First-principles data

Bi2STe2 (No. 160) | PET-OMAD-S+D3(BJ) (machine-learned potential) | volume: 28.8 Å³ per atom; vs experiment: Bi2STe2 (R-3m): volume 32.29 Å³/atom (diffraction)